At the AM05 level, Zr4PdPtSi4 (zirconium palladium platinum silicide) (C2/m) shows a calculated VBM–CBM gap of 0.00 eV.
At the DFT-PBEsol level, CeFe2P2 (cerium iron phosphide) (I4/mmm) shows a density ρ of 7.349 g cm⁻³.
At the DFT-PBEsol level, La3MnSb (lanthanum manganese antimonide) (P4mm) shows a ΔEf of -0.44 eV atom⁻¹.
According to M06-HF, ordered In0.875Al0.125Sb (F-43m) has a calculated VBM–CBM gap of 4.90 eV.
According to SevenNet-l3i5 (machine-learned potential), KAgTe (potassium silver telluride) (P63/mmc) has an elastic stiffness constant C44 of 8.03 GPa, a Voigt-Reuss-Hill Poisson ratio ν_VRH of 0.276, a polycrystalline P-wave velocity of 2.878 km s⁻¹, a transverse elastic wave velocity in the polycrystal of 1.602 km s⁻¹ and a Debye temperature from elastic wave velocities of 165.2 K.
At the SevenNet-0 (machine-learned potential) level, Nb2Cu3 intermetallic (Immm) (same cell size and shape as Nb2Pd3) shows a lowest optical phonon frequency at Γ (imaginary shown as negative) of 54.40 cm^-1.
According to DFT (r2SCAN), Pb2CdSn2S5 (lead cadmium tin sulfide) (R-3m) has an a-axis lattice constant of 4.113 Å, a c-axis length of 50.18 Å, a density ρ of 6.263 g cm⁻³ and a mean nearest-neighbour (NN) spacing of 2.884 Å.
At the hybrid DFT (HSE06) level, In3Ga2B2P7 (R3m) shows a calculated VBM–CBM gap of 0.54 eV.
According to r2SCAN+D3(BJ)+SOC, NaBa4CuC2O10 (I-42m) has a V/N of 14.4 A^3/atom.
According to DFT (LDA), MnCo2Sn3 intermetallic (Cmmm) (under biaxial strain of -1% in the (100) plane) has a density of electronic states g(E) within roughly 0.2 eV on either side of the Fermi level of 0.698 states/eV per atom, a spin polarization near the Fermi level of -11.64 % and a maximum local spin moment of 2.607 Bohr magnetons.
At the DFT (r2SCAN) level, Mo2Zn2C (molybdenum zinc carbide) (P63/mmc) shows a V/N of 14.5 A^3/atom.
According to PET-OMat-S (machine-learned potential), Pb3HgS4 (lead mercury sulfide) (P4/mmm) has a G_VRH of 24.01 GPa, a polycrystalline Young's modulus (Hill) of 62.71 GPa, an elastic stiffness constant C11 of 81.99 GPa, an elastic stiffness constant C12 of 47.16 GPa, an elastic stiffness constant C13 of 29.60 GPa and an elastic stiffness constant C33 of 107.4 GPa.
At the hybrid DFT (HSE06) level, Sr2IrH5 (strontium iridium hydride) (I4mm) shows a calculated minimum direct band gap of 1.230 eV.
At the DFT-PBEsol level, KAgF2 (P63/mmc) shows an incompressibility of 51 GPa.
According to r2SCAN+rVV10, nickel phosphorus triselenide (C2/m) (remark: not the ground state) has a maximum local spin moment of 1.363 Bohr magnetons.
According to HSEsol, ordered In0.2Ga0.8P0.2Sb0.8 (R3m) has a calculated VBM–CBM gap of 0.00 eV.
According to DFT-PBEsol, α2-Ti3Ga has a V/N of 15.7 A^3/atom. When Ti3Ga (P63/mmc) is measured, the volume is 16.54 Å³/atom (diffraction).
According to revPBE0+SOC, ordered Ba0.5Ca0.5AgAs (P-3m1) (under biaxial strain of +1% in the (11-20) plane) has a calculated minimum direct band gap of 0.967 eV, an energy difference ΔE with respect to the unstrained lattice of 1.500 meV/atom and an average of the two in-plane principal stresses (tension taken as positive) of 0.919 GPa.
At the DFT (r2SCAN) level, Pb2ZnSeS2 (C2/c) shows a calculated minimum direct band gap of 1.334 eV.
At the DFT-PBEsol level, ordered ZnS0.4Se0.6 (Imm2) (under uniaxial strain of -2.4% in the [010] direction) shows a calculated VBM–CBM gap of 1.47 eV. As measured, ZnS0.4Se0.6 (alloy, F-43m) has a band gap of 2.83 eV (film, optical transmittance).
According to BEEF-vdW, caesium tetrachlorozincate (I4/mmm) has a V/N of 33.4 A^3/atom.
At the DFT-PBEsol level, ordered MgS0.5Te0.5 (P3m1) (at p = 4 GPa) (remark: without LO-TO splitting) shows a top zone-centre optical mode of 380 cm^-1.
At the PET-OMAD-S (machine-learned potential) level, Cs2CaCdP2 (cesium calcium cadmium phosphide) (P-4m2) (remark: without LO-TO splitting) shows a top zone-centre optical mode of 284 cm^-1.
According to PET-OMat-S (machine-learned potential), BaLaNi2As2 (barium lanthanum nickel arsenide) (P-3m1) has an elastic stiffness constant C44 of 30.10 GPa, a Voigt-Reuss-Hill Poisson ratio ν_VRH of 0.318, a polycrystalline P-wave velocity of 4.138 km s⁻¹, a transverse elastic wave velocity in the polycrystal of 2.136 km s⁻¹ and a Debye temperature from elastic wave velocities of 252.0 K.